Computed values

According to HSE06, the (110) surface plane of ordered YSc<sub>0.5</sub>In<sub>0.5</sub>N<sub>2</sub> in Pmm2, no. 25 (d<sub>slab</sub> = 8.4 Å) has a calculated band gap of 1.1 eV.
At the HSE06 level, MnTe<sub>2</sub> in Pa-3, no. 205 shows a calculated band gap of 0.0 eV.
At the r²SCAN level, the neutral H interstitial in Ag<sub>6</sub>GaZn in P4/mmm, no. 123 (32-atom host supercell) shows a density of states within about 0.4 eV of the Fermi level of 0.263 states/eV per atom.
At the HSE06 level, a H atom occupying an O lattice site in eulytite (Bi<sub>4</sub>O<sub>12</sub>Si<sub>3</sub>) (1/24 substitution) shows a calculated widest gap near the Fermi level of 2.883 eV, a calculated gap between filled and empty levels of 1.682 eV, a net spin moment of the cell of 1 μB and a largest spin moment on one atom of 0.182 μB. As measured, undoped Bi4O12Si3 (I-43d) has an optical gap of 4.35 eV (single crystal, transmission cut-off wavelength).